Computed values

When Co1 Cs2 Se2 in Ibam is calculated with PBEsol (remark: not the ground state), the mean atomic volume is 33 A^3/atom. When wurtzite aluminum monophosphide in P6₃mc is calculated with LAK, the mean atomic volume is 21 A^3/atom. We ran SevenNet-l3i5 (machine-learned potential) on Al1 Ga1 O3 in R32 and found that its mean atomic volume is 9 A^3/atom. We ran PBE+D3(BJ) on Mg1 O2 Sn1 in Imma and found that its mean atomic volume is 16 A^3/atom. As measured, H1 In1 O2 (Pmn21) has a volume of 9.80 Å³/atom (diffraction). We ran PBE on H1 In1 O2 in Pmn2₁ and found that its mean atomic volume is 10 A^3/atom. When TiSi3C4 in P3m1 (+1.6% biaxial strain in the (0001) plane) is calculated with PBE, the mean atomic volume is 11 A^3/atom. We ran PBE on Cd1 La2 S4 in I-42d and found that its mean atomic volume is 24 A^3/atom. In the lab, unstrained SiO2 (P3121) shows a volume of 12.58 Å³/atom (diffraction). When α-quartz silicon(IV) oxide (-3% equibiaxial strain in (0001)) is calculated with MACE-MPA-0 (machine-learned potential), the mean atomic volume is 13 A^3/atom. Experiment gives Fe3 Sn1 (P63/mmc) a volume of 13.98 Å³/atom (diffraction). When Fe3 Sn1 in Fm-3m is calculated with PET-OMat-S (machine-learned potential), the mean atomic volume is 14 A^3/atom. In the lab, Li2MnO3 (C2/m) shows a volume of 8.24 Å³/atom (diffraction). When layered Li₂MnO₃ in C2/m is calculated with PET-OMat-S (machine-learned potential), the mean atomic volume is 9 A^3/atom. We ran rev-vdW-DF2 on Re1 S4 Sn1 in P3m1 and found that its mean atomic volume is 21 A^3/atom. In the lab, unstrained SrCl2 (Fm-3m) shows a volume of 28.23 Å³/atom (diffraction). We ran CHGNet 0.3.0 (machine-learned potential) on cubic strontium dichloride (+1% equibiaxial strain in (001)) and found that its mean atomic volume is 29 A^3/atom. We ran SevenNet-l3i5 (machine-learned potential) on Hf1 O6 Pb2 Ti1 in Amm2 and found that its mean atomic volume is 14 A^3/atom. When Ge7 Si1 Sn2 in R3m is calculated with PBE, the mean atomic volume is 26 A^3/atom. We ran PBE on Co4 Lu1 Y1 in F-43m (ISPIN = 1) and found that its mean atomic volume is 15 A^3/atom. We ran SevenNet-0+D3(BJ) (machine-learned potential) on MgZrF6 in Fm-3m (at 10 GPa) and found that its mean atomic volume is 15 A^3/atom.